monoclinic ordered In₀.₂₅Ga₀.₂₅Al₀.₅N in C2/m, #12
functional: evGW@r2SCAN
calculated minimum direct band gap: 3.715 eV

V2Fe in Cmcm, on the lattice of Ti2Fe
functional: DFT-r2SCAN
remark: doubtful
DOS within ~0.2 eV of EF: 0.832 states/eV per atom
spin polarization around the Fermi energy: 35.65 %
largest single-site spin moment (m_max): 2.589 μB

tetragonal InNSc₂Zn in P4/mmm, #123, at the lattice parameters of MgSc₂InN
functional: DFT-r2SCAN
DOS within ~0.2 eV of EF: 0.312 states/eV per atom
ωp (basal plane): 2.986 eV
(ρλ)_avg over directions: 30.02 10⁻¹⁶ Ω m²
ab-plane ρ × λ: 28.07 10⁻¹⁶ Ω m²

V2Ni in Fmmm, +2% biaxial strain in the (010) plane, other dimensions held
functional: DFT-HSE06
calculated band gap: 0.0 eV

tetragonal Hf₃Te₂ in I4/mmm, #139, under uniaxial strain of +1.5% in the [100] direction
functional: r2SCAN+rVV10
V/N: 25 Å³ per atom

Ca3SiO in Imma
functional: CAM-B3LYP
calculated band gap: 2.9 eV
expt.: band gap 0.87 eV (powder, diffuse reflectance)

monoclinic C₄Nb₃Ta₂W in Pm, #6
functional: DFT-PBEsol
avg. distance from Nb to its 3 NNs: 2.165 Å
avg. distance from W to its 3 NNs: 2.117 Å

ZrMo2O8 in C2/c, +2% uniaxial strain along [100], other dimensions held
functional: DFT-PBEsol
static k value: 15

B19 PdTi in Pmma, #51, biaxial ε∥ = -1.2%, (100) plane
functional: DFT-PBEsol
remark: without LO-TO splitting
maximum zone-center phonon frequency (no LO-TO splitting): 250 cm⁻¹

trigonal AlAs₂Ga₅P₄ in P3m1, #156, under uniaxial strain of +1% in the [11-20] direction
functional: DFT-r2SCAN
V/N: 22 Å³ per atom

orthorhombic As₂BaInS₄ in I222, #23, at the lattice parameters of BaAu₂InS₄
functional: HISS
DOS within ~0.2 eV of EF: 0.210 states/eV per atom

tetragonal CuY₄Zn in P4/mmm, #123, at the lattice parameters of Y₄AgZn
functional: MACE-MPA-0 (machine-learned potential)
lowest Γ-point phonon frequency excluding acoustic modes (imaginary reported as negative): 53.74 cm⁻¹

rhombohedral BiGa₃InP₃ in R3m, #160
functional: MACE-MPA-0 (machine-learned potential)
V/N: 24 Å³ per atom

Ge2C in I-4m2
functional: SG4
V/N: 15 Å³ per atom

monoclinic ordered AgGaS₁.₅Te₀.₅ in C2, #5
functional: EV93
directionally averaged hole effective mass (harmonic mean): 0.440 m_0

monoclinic AlGa₃N₃P in Pm, #6
functional: DFT-r2SCAN
formation energy from the elements: -0.6 eV atom⁻¹

zinc blende magnesium selenide in F-43m, #216, shear strain of +2.4% between the [001] and [110] directions
functional: DFT-HSE06
calculated minimum direct band gap: 3.566 eV
expt.: unstrained MgSe (zinc blende, F-43m): band gap 4.05 eV (300 K)

tetragonal Cl₄F₂K₂Mn in I4/mmm, #139
functional: MACE-MPA-0 (machine-learned potential)
V/N: 25 Å³ per atom

trigonal ordered Zn₀.₁₂₅Hg₀.₈₇₅S₀.₁₂₅Se₀.₈₇₅ in P3m1, #156
functional: r2SCAN+SOC
V/N: 28 Å³ per atom

trigonal AgAuIn₂Ni in P3m1, #156
functional: DFT-r2SCAN
lowest Γ-point phonon frequency excluding acoustic modes (imaginary reported as negative): 59.65 cm⁻¹

Sc3GeO in Pm-3m
functional: MACE-MPA-0 (machine-learned potential)
isotropic shear modulus μ (Hill approximation): 40.59 GPa
Hill Young's modulus EH: 105.5 GPa
C11: 138.8 GPa
C12: 62.52 GPa
C44: 42.30 GPa
VRH Poisson's ratio: 0.300

TaW2Mo in Pm
functional: PET-OMAD-S (machine-learned potential)
K0: 257 GPa

cubic AlF₆Fr₂Na in Fm-3m, #225
functional: r2SCAN+D4+SOC
formation energy from the elements: -3.4 eV atom⁻¹

orthorhombic MgO₄Os in Pnc2, #30
functional: DFT-r2SCAN
remark: doubtful
c-axis lattice parameter: 5.554 Å